TaRuCN (P3m1) by MACE-MPA-0 (machine-learned potential) (remark: without LO-TO splitting) => maximum zone-center phonon frequency (no LO-TO splitting) 409 1/cm
intermetallic Ti2CuAl (No. 123) by r²SCAN => density of states within about 0.2 eV of the Fermi energy 1.156 states/eV per atom, mean Fermi velocity ⟨vF⟩ 2.972 10⁵ m/s, polarization-averaged intraband plasma energy 5.042 eV, direction-averaged ρλ 7.248 10⁻¹⁶ Ω m²
Ta (Im-3m), -0.5% biaxial strain in the (001) plane by GGA-PBEsol => resistivity–mean free path product in the basal plane 4.069 10⁻¹⁶ Ω m², ρλ figure of merit for c-axis transport 4.192 10⁻¹⁶ Ω m², strain energy per atom 0.731 meV/atom, average in-plane stress (σxx + σyy)/2 (tensile > 0) -1.455 GPa
intermetallic LaSn2Pb (No. 123) by PET-OMAD-S (machine-learned potential) => mean atomic volume 27.6 A^3/atom
intermetallic CuTaW2 (No. 99) by EAM (force field) (remark: doubtful: it relaxed to a cell whose proportions differ from the given one's by over 8%; without LO-TO splitting) => maximum zone-center phonon frequency (no LO-TO splitting) 209 1/cm
tantalum tin antimonide Ta6SnSb (No. 200) by DFT-LDA => bulk elastic modulus 208 GPa
Be (No. 194) by PET-OMAD-S (machine-learned potential) => mean atomic volume 7.8 A^3/atom [experiment: volume = 8.11 Å³/atom (diffraction)]
WIr2Ag (P4/mmm) by GGA-PBEsol => elastic stiffness c13 188.0 GPa, elastic stiffness c33 337.4 GPa, elastic stiffness c44 119.1 GPa, polarization-averaged intraband plasma energy 7.149 eV, intraband plasma frequency ωp (E ∥ ab) 7.699 eV, Drude ħω_p (c-axis component) 5.895 eV
intermetallic TiRe (No. 221) by GGA-PBEsol => mean atomic volume 14.6 A^3/atom [experiment: volume = 14.95 Å³/atom (diffraction)]
indium scandium nitride InScN2 (No. 115) by PET-OMAD-S (machine-learned potential) => elastic stiffness c44 55.08 GPa, Poisson's ratio (Voigt–Reuss–Hill average) 0.357, polycrystalline longitudinal sound velocity 6.076 km s⁻¹, transverse wave speed cT in a polycrystalline solid 2.866 km s⁻¹, elastic Debye temperature θD 390.7 K
magnesium zinc selenide MgZnSe2 (No. 166) by GGA-PBEsol => elastic stiffness c33 132.9 GPa, elastic stiffness c44 33.22 GPa, Poisson's ratio (Voigt–Reuss–Hill average) 0.292, polycrystalline longitudinal sound velocity 4.741 km s⁻¹, transverse wave speed cT in a polycrystalline solid 2.568 km s⁻¹, elastic Debye temperature θD 318.1 K
InGaN2 (R3m) by GGA-PBEsol => Hill-averaged shear modulus GH 70.30 GPa, isotropic Young's modulus in the Voigt–Reuss–Hill (VRH) scheme 183.0 GPa, elastic stiffness c11 260.8 GPa, elastic stiffness c12 99.29 GPa, elastic stiffness c13 87.05 GPa
LiAlGeO4 (No. 82) by PET-MAD-S 1.6 (machine-learned potential) => bulk elastic modulus 64 GPa
intermetallic MgAg2In (No. 225) by r²SCAN => mean atomic volume 18.8 A^3/atom
KSnBi (P63mc) by DFT-LDA => lowest zone-centre optic mode frequency (negative when imaginary) 29.41 1/cm
Cd2ZnSeTe2 (No. 119) by WC => harmonic mean of the directional hole effective masses 0.134 mₑ
half-Heusler TiNiSn, at 5 GPa by GGA-PBEsol => me* 0.72 mₑ [experiment: TiNiSn (half-Heusler, F-43m): electron mass = 1.9 m_e (polycrystal, 1.3e+19 carriers per cm³, 298 K, density-of-states, derived from Seebeck coefficient and carrier density, minor Ti6Sn5 and Sn phases, Seebeck and Hall)]
tetragonal rutile SnO2, at 4 GPa by rigid-ion Morse (force field) => mean atomic volume 11.8 A^3/atom [experiment: SnO2 (P42/mnm) at ambient pressure: volume = 11.92 Å³/atom (diffraction)]
rock-salt MgS (Fm-3m), +2% uniaxial strain along [001] by revPBE+D3(BJ) => strain energy per atom 3.162 meV/atom, uniaxial stress (+ tensile, − compressive) 3.019 GPa
rocksalt SrO by GGA-PBE => bulk elastic modulus 85 GPa [experiment: bulk modulus = 88 GPa (ultrasonic pulse-echo)]
hexagonal La2O3 (No. 164), -1.2% uniaxial strain along [0001] by LAK => strain energy per atom 0.875 meV/atom, uniaxial stress (+ tensile, − compressive) -1.080 GPa
B2NP (Amm2), -1.5% uniaxial strain along [100] by GFN1-xTB (tight binding) => mean atomic volume 10.6 A^3/atom
wurtzite AlP (P63mc) by GGA-PBEsol => mean phonon thermal conductivity κph at a temperature of 300 K 74.09 W/m·K, phonon thermal conductivity κph in the plane normal to c at 300 K 74.89 W/m·K, c-axis κ_lat at 300 K 72.49 W/m·K, Tr(κL)/3 at 300 K with zero isotopic mass variance 74.09 W/m·K [experiment: AlP (F-43m): thermal conductivity = 0.9 W/(cm K) (300 K); AlP (zincblende, F-43m): thermal conductivity = 90 W/(m K) (298 K)]
bcc Ba, at 1.5 GPa by GGA-PBEsol => calculated bandgap 0.00 eV [experiment: Ba (Im-3m) at ambient pressure: band gap = 0 eV (a metal, no gap)]
Heusler ScNi2Ga by PET-OMAD-S (machine-learned potential) => polycrystalline longitudinal sound velocity 5.197 km s⁻¹, transverse wave speed cT in a polycrystalline solid 2.452 km s⁻¹, elastic Debye temperature θD 347.4 K
tetragonal PbTiO3 (No. 99), -2.4% biaxial strain in the (001) plane, other dimensions held by PET-MAD-S 1.6 (machine-learned potential) => strain energy per atom 15.68 meV/atom, average in-plane stress (σxx + σyy)/2 (tensile > 0) -8.531 GPa
Na (No. 194) by r²SCAN => density of states within about 0.2 eV of the Fermi energy 0.454 states/eV per atom, mean Fermi velocity ⟨vF⟩ 10.96 10⁵ m/s, Hill-averaged shear modulus GH 2.92 GPa, isotropic Young's modulus in the Voigt–Reuss–Hill (VRH) scheme 7.77 GPa, elastic stiffness c11 12.59 GPa, elastic stiffness c12 7.75 GPa [experiment: Na (bcc, Im-3m): shear modulus = 2.53 GPa (298 K), Young's modulus = 6.79 GPa]
intermetallic TiCuAl (No. 107) by r²SCAN => formation enthalpy -0.32 eV/atom
AlB2-type TiB2 by r²SCAN => density of states within about 0.2 eV of the Fermi energy 0.122 states/eV per atom
titanium niobium nitride TiNbN2 (No. 187) by GGA-PBEsol => bulk elastic modulus 304 GPa
wurtzite ZnO (P63mc), +1.5% uniaxial strain along [0001] by Tersoff (force field) => lowest zone-centre optic mode frequency (negative when imaginary) 64.51 1/cm
body-centered tetragonal In, +3% uniaxial strain along [100], other dimensions held by r²SCAN => density of states within about 0.2 eV of the Fermi energy 0.434 states/eV per atom, mean Fermi velocity ⟨vF⟩ 15.32 10⁵ m/s, uniaxial stress (+ tensile, − compressive) 1.239 GPa